Al2BaO6Zr [R32], at 4 GPa
functional: DFT (PBE)
lattice constant a: 5.364 Å
unit-cell edge length c: 13.18 Å
volumetric mass density: 5.742 g cm⁻³
average nearest-neighbor distance ⟨d_NN⟩: 2.002 Å
d_min(Zr–first shell): 2.073 Å
maximum distance from Zr to its first-shell neighbors: 2.073 Å

MgP2Ru [R3m]
functional: DFT (PBE)
lattice constant a: 3.824 Å
unit-cell edge length c: 19.71 Å
volumetric mass density: 3.738 g cm⁻³
average nearest-neighbor distance ⟨d_NN⟩: 2.318 Å

CuPt-ordered AsIn2P [R3m], at 1 GPa
functional: DFT (PBE)
lattice constant a: 4.268 Å
unit-cell edge length c: 20.93 Å
volumetric mass density: 5.063 g cm⁻³
average nearest-neighbor distance ⟨d_NN⟩: 2.592 Å
average of the 4 shortest interatomic distances from the In site: 2.615 Å

IrPdNi2Si2Ge2 [Pm], +0.75% biaxial strain in the (001) plane
functional: DFT (PBEsol)
lattice constant a: 5.367 Å
length of lattice vector b: 3.483 Å
unit-cell edge length c: 5.943 Å
volumetric mass density: 9.228 g cm⁻³
average nearest-neighbor distance ⟨d_NN⟩: 2.353 Å
d_min(Si–first shell): 2.293 Å

Co4GeSi3 [P21], at 2.5 GPa
functional: DFT (PBE)
lattice constant a: 6.295 Å
length of lattice vector b: 4.465 Å
unit-cell edge length c: 6.331 Å
volumetric mass density: 7.328 g cm⁻³
average nearest-neighbor distance ⟨d_NN⟩: 2.325 Å
d_min(Co–first shell): 2.305 Å

GaScAl2O6 [R3], -2.25% biaxial strain in the (0001) plane
functional: DFT (PBEsol)
lattice constant a: 4.873 Å
unit-cell edge length c: 13.58 Å
volumetric mass density: 4.720 g cm⁻³
average nearest-neighbor distance ⟨d_NN⟩: 1.891 Å
d_min(Al–first shell): 1.862 Å
maximum distance from Al to its first-shell neighbors: 1.996 Å

iron monoantimonide (FeSb) [Cmcm], -0.8% biaxial strain in the (001) plane
functional: DFT (PBEsol)
lattice constant a: 3.934 Å
length of lattice vector b: 6.757 Å
unit-cell edge length c: 5.008 Å
volumetric mass density: 8.863 g cm⁻³
average nearest-neighbor distance ⟨d_NN⟩: 2.544 Å
d_min(Fe–first shell): 2.504 Å
observed: unstrained FeSb (hexagonal, P63/mmc): density = 8.05 g/cm³ (X-ray diffraction)

La2MoN2O2 [P-6m2], at 10 GPa
functional: DFT (PBEsol)
lattice constant a: 3.418 Å
unit-cell edge length c: 9.701 Å
volumetric mass density: 7.336 g cm⁻³
average nearest-neighbor distance ⟨d_NN⟩: 2.171 Å
d_min(La–first shell): 2.324 Å
maximum distance from La to its first-shell neighbors: 2.535 Å

anatase HfO2 [I41/amd], +0.5% biaxial strain in the (001) plane
functional: DFT (PBEsol)
lattice constant a: 3.993 Å
unit-cell edge length c: 10.40 Å
volumetric mass density: 8.436 g cm⁻³
average nearest-neighbor distance ⟨d_NN⟩: 2.055 Å
d_min(Hf–first shell): 2.055 Å
maximum distance from Hf to its first-shell neighbors: 2.113 Å
observed: unstrained HfO2 (phase not stated): density = 10.108 g/cm³ (X-ray diffraction)

W2NbMoGe2Si6 [Pm]
functional: DFT (PBEsol)
lattice constant a: 6.487 Å
length of lattice vector b: 3.235 Å
unit-cell edge length c: 8.000 Å
volumetric mass density: 8.609 g cm⁻³
average nearest-neighbor distance ⟨d_NN⟩: 2.617 Å
conventional-cell β: 90.01 °

ClGePYb [R3m], -0.8% biaxial strain in the (0001) plane
functional: rev-vdW-DF2
lattice constant a: 3.781 Å
unit-cell edge length c: 22.97 Å
volumetric mass density: 5.468 g cm⁻³
average nearest-neighbor distance ⟨d_NN⟩: 2.599 Å
d_min(Yb–first shell): 2.678 Å
maximum distance from Yb to its first-shell neighbors: 2.843 Å

Ga2Ge3Te6 [R3m]
functional: rev-vdW-DF2
lattice constant a: 4.112 Å
unit-cell edge length c: 61.41 Å
volumetric mass density: 6.220 g cm⁻³
average nearest-neighbor distance ⟨d_NN⟩: 2.819 Å

high-temperature clinoenstatite (MgSiO3) [C2/c], -1% biaxial strain in the (010) plane
functional: DFT (PBE)
lattice constant a: 9.417 Å
length of lattice vector b: 9.008 Å
unit-cell edge length c: 5.006 Å
volumetric mass density: 3.223 g cm⁻³
average nearest-neighbor distance ⟨d_NN⟩: 1.708 Å
d_min(O–first shell): 1.601 Å
observed: unstrained MgSiO3 (enstatite, Pbca): density = 3.19 g/cm³ (initial density before shock)

HfZrTi2O8 [Pmm2]
functional: DFT (PBEsol)
lattice constant a: 3.457 Å
length of lattice vector b: 3.493 Å
unit-cell edge length c: 10.26 Å
volumetric mass density: 6.617 g cm⁻³
average nearest-neighbor distance ⟨d_NN⟩: 1.980 Å

Cu3Ni3Sn2 [Amm2], +1.5% biaxial strain in the (001) plane
functional: DFT (PBEsol)
lattice constant a: 4.310 Å
length of lattice vector b: 5.436 Å
unit-cell edge length c: 9.052 Å
volumetric mass density: 9.461 g cm⁻³
average nearest-neighbor distance ⟨d_NN⟩: 2.543 Å
d_min(Sn–first shell): 2.623 Å

rhombohedral antimony(III) iodide [R-3], +1% biaxial strain in the (0001) plane
functional: PBE+D3(BJ)
lattice constant a: 7.467 Å
unit-cell edge length c: 20.36 Å
volumetric mass density: 5.093 g cm⁻³
average nearest-neighbor distance ⟨d_NN⟩: 3.019 Å
d_min(I–first shell): 3.019 Å
maximum distance from I to its first-shell neighbors: 3.060 Å
observed: unstrained SbI3 (BiI3 type, R-3): a = 7.466 Å; unstrained SbI3 (hexagonal, R-3): density = 4.85 g/cm³ (297 K)

HfO8Sn3 [Cmmm], at 4.5 GPa
functional: DFT (r2SCAN)
lattice constant a: 7.192 Å
length of lattice vector b: 10.08 Å
unit-cell edge length c: 3.530 Å
volumetric mass density: 8.601 g cm⁻³
average nearest-neighbor distance ⟨d_NN⟩: 2.171 Å
d_min(Hf–first shell): 2.167 Å

perovskite-type RbNbO3 [Amm2], -1% biaxial strain in the (001) plane
functional: DFT (PBEsol)
lattice constant a: 3.945 Å
length of lattice vector b: 5.736 Å
unit-cell edge length c: 5.857 Å
volumetric mass density: 5.673 g cm⁻³
average nearest-neighbor distance ⟨d_NN⟩: 2.078 Å
d_min(Nb–first shell): 1.868 Å
observed: RbNbO3 (orthorhombic perovskite, Amm2): a = 3.994, b = 5.822, c = 5.865 Å (single crystal, 293 K, single-crystal XRD, on the paper's own axes)

Pd2SSeTe2 [P3m1], P3m1 order with 50% unlike pairs
functional: PBE+D3(BJ)
lattice constant a: 3.860 Å
unit-cell edge length c: 9.549 Å
volumetric mass density: 7.803 g cm⁻³
average nearest-neighbor distance ⟨d_NN⟩: 2.577 Å

magnesium silicon nitride (MgSiN2) [R3m], -3% biaxial strain in the (0001) plane
functional: DFT (PBE)
lattice constant a: 3.005 Å
unit-cell edge length c: 16.14 Å
volumetric mass density: 3.173 g cm⁻³
average nearest-neighbor distance ⟨d_NN⟩: 1.772 Å
d_min(Si–first shell): 1.637 Å
maximum distance from Si to its first-shell neighbors: 1.637 Å
observed: unstrained MgSiN2 (Pna21): density = 3140 kg/m³ (ceramic, 300 K)

InAl2GaPAs3 [Pm], +1% biaxial strain in the (001) plane
functional: DFT (PBEsol)
lattice constant a: 5.753 Å
length of lattice vector b: 4.079 Å
unit-cell edge length c: 8.065 Å
volumetric mass density: 4.337 g cm⁻³
average nearest-neighbor distance ⟨d_NN⟩: 2.442 Å
d_min(P–first shell): 2.369 Å

CaFNSr [R3m], +1% biaxial strain in the (0001) plane
functional: DFT (PBEsol)
lattice constant a: 3.655 Å
unit-cell edge length c: 17.66 Å
volumetric mass density: 3.918 g cm⁻³
average nearest-neighbor distance ⟨d_NN⟩: 2.510 Å
d_min(F–first shell): 2.653 Å
maximum distance from F to its first-shell neighbors: 2.697 Å

TiHfCN [P4/mmm]
functional: DFT (PBE)
lattice constant a: 3.138 Å
unit-cell edge length c: 4.503 Å
volumetric mass density: 9.452 g cm⁻³
average nearest-neighbor distance ⟨d_NN⟩: 2.219 Å
d_min(Ti–first shell): 2.219 Å
maximum distance from Ti to its first-shell neighbors: 2.252 Å

CPbSiSn [P3m1]
functional: DFT (PBE)
lattice constant a: 3.476 Å
unit-cell edge length c: 8.634 Å
volumetric mass density: 6.728 g cm⁻³
average nearest-neighbor distance ⟨d_NN⟩: 2.251 Å

Sr3HfTiO7 [I4mm]
functional: DFT (PBEsol)
lattice constant a: 4.006 Å
unit-cell edge length c: 20.45 Å
volumetric mass density: 6.085 g cm⁻³
average nearest-neighbor distance ⟨d_NN⟩: 2.123 Å
d_min(O–first shell): 1.917 Å
maximum distance from O to its first-shell neighbors: 2.090 Å

iron monoselenide (FeSe) [P63/mmc], spins ferromagnetic
functional: DFT (PBEsol)
lattice constant a: 3.720 Å
unit-cell edge length c: 4.888 Å
volumetric mass density: 7.643 g cm⁻³
average nearest-neighbor distance ⟨d_NN⟩: 2.458 Å
observed: FeSe (NiAs type, P63/mmc): a = 3.644, c = 5.97 Å; FeSe (hexagonal, P63/mmc): density = 6.7 g/cm³ (298 K)

Cu2Ir2MoW3 [Pm], +1.5% biaxial strain in the (010) plane
functional: DFT (r2SCAN)
lattice constant a: 5.435 Å
length of lattice vector b: 4.404 Å
unit-cell edge length c: 5.589 Å
volumetric mass density: 16.37 g cm⁻³
average nearest-neighbor distance ⟨d_NN⟩: 2.680 Å
d_min(Cu–first shell): 2.673 Å

C4Nb3Ta3Ti2 [P3m1], -1% uniaxial strain along [0001]
functional: DFT (r2SCAN)
lattice constant a: 3.109 Å
unit-cell edge length c: 19.57 Å
volumetric mass density: 9.784 g cm⁻³
average nearest-neighbor distance ⟨d_NN⟩: 2.176 Å
d_min(C–first shell): 2.155 Å
maximum distance from C to its first-shell neighbors: 2.192 Å

Br3CsTl [Pm-3m]
functional: DFT (PBE)
lattice constant a: 5.874 Å
volumetric mass density: 4.726 g cm⁻³
average nearest-neighbor distance ⟨d_NN⟩: 3.181 Å
d_min(Cs–first shell): 4.154 Å
maximum distance from Cs to its first-shell neighbors: 4.154 Å

2H delafossite silver aluminium oxide
functional: DFT (PBEsol)
lattice constant a: 2.882 Å
unit-cell edge length c: 12.18 Å
volumetric mass density: 6.324 g cm⁻³
average nearest-neighbor distance ⟨d_NN⟩: 1.962 Å
observed: a = 2.896, c = 12.219 Å (2H, single crystal, X-ray diffraction)

GeNi2Si [Pmc21], -1.5% uniaxial strain along [010]
functional: DFT (PBE)
lattice constant a: 3.476 Å
length of lattice vector b: 5.642 Å
unit-cell edge length c: 5.259 Å
volumetric mass density: 7.023 g cm⁻³
average nearest-neighbor distance ⟨d_NN⟩: 2.315 Å
d_min(Ge–first shell): 2.342 Å

carborundum (SiC) [R3m], at 6 GPa
functional: DFT (PBEsol)
lattice constant a: 2.827 Å
unit-cell edge length c: 35.12 Å
volumetric mass density: 3.287 g cm⁻³
average nearest-neighbor distance ⟨d_NN⟩: 1.793 Å
d_min(C–first shell): 1.514 Å
maximum distance from C to its first-shell neighbors: 1.880 Å
observed: SiC (4-layer polytype, P63mc) at ambient pressure: density = 3.21 g/cm³ (ceramic, sintered, mixed 4H/6H, powder with 0.6 wt% O)